GGA-PBE run on BaCd2CTe [P3m1], iodine replacing tellurium (I_Te), sublattice concentration 1/6 finished: unit cell dimension a = 4.387 Å, lattice parameter c = 8.138 Å, average distance from the impurity site to the 7 nearest atoms = 3.467 Å, relative change in volume per atom = 1.891 %
GGA-PBEsol run on KSbO2 (001) surface [C2/c], 6.9 Å thick film finished: surface energy = 0.34 J m⁻²
GGA-PBEsol run on cesium tin(IV) iodide double perovskite (111) surface, 20.0 Å thick film finished: surface energy = 0.06 J m⁻²
PBE+D3 run on AlN [F-43m], (110) surface, 6.2 Å film (remark: doubtful: it includes the strain energy of another functional's geometry) finished: surface energy = 2.58 J m⁻²
LDA run on TlSe-type thallium indium ditelluride (101) surface, 8.1 Å thick film finished: nearest-neighbor distance averaged over all atoms = 2.857 Å, slab thickness between the outermost nuclei = 6.202 Å, closest atom–atom distance = 2.622 Å
LDA run on InP (indium phosphide) [P63/mmc] (remark: doubtful: it includes the strain energy of another functional's geometry) finished: enthalpy of formation = 0.04 eV/atom [measured: InP (F-43m): formation enthalpy -88.7 kJ/mol, or -0.46 eV/atom (298 K)]
PBEsol+D3 run on SiO2 (silica) [P6322], boron replacing silicon (B_Si), sublattice concentration 1/12 (remark: doubtful: the cell's symmetry or starting geometry may have kept it from a lower structure) finished: highest spin magnetic moment among all atomic sites = 0.227 μ_B
GGA-PBE run on SrIn2Al2 [Imm2] finished: enthalpy of formation = -0.22 eV/atom
rigid-ion Morse (force field) run on Ca2SnO4 (calcium orthostannate) [Pbam], (010) facet, 4.8 Å thick film finished: surface energy = 1.52 J m⁻²
r²SCAN run on CoCu (001) surface [P2/m], 18.2 Å thick film finished: near-Fermi-level density of states (DOS, window half-width ≈ 0.2 eV) = 0.506 states/eV per atom, spin polarisation of the electronic states near the Fermi level = -42.89 %, highest spin magnetic moment among all atomic sites = 1.940 μ_B
r²SCAN run on Ca4In2N [I41/amd], neutral In vacancy, 28-atom cell, from the pure elements (remark: doubtful: it includes the strain energy of another functional's geometry) finished: formation energy = 2.26 eV
GGA-PBEsol run on Ge3N4 (germanium nitride) [I-43d], sulfur replacing nitrogen (S_N), sublattice concentration 1/16 (remark: doubtful) finished: substitution energy = 2.51 eV
GGA-PBE run on Ti (titanium), film, in (10-10) orientation,, thickness ≈ 13 Å, Nb substituted for the outermost Ti finished: near-Fermi-level density of states (DOS, window half-width ≈ 0.2 eV) = 1.385 states/eV per atom
GGA-PBEsol run on ZrTiN2 [P-6m2], (11-20) surface, 4.6 Å film finished: nearest-neighbor distance averaged over all atoms = 2.008 Å, slab thickness between the outermost nuclei = 3.024 Å, closest atom–atom distance = 1.923 Å
GGA-PBEsol run on CoNiSi4 (001) surface [C2/m], 19.3 Å thick film finished: surface energy = 2.03 J m⁻²
SCAN run on BiI3 (bismuth triiodide) [P-31m], 2D form, 2 layers thick finished: ionisation energy = 6.62 eV [measured: BiI3 (R-3): ionisation energy 6.3 eV (film, ultraviolet photoelectron spectroscopy)]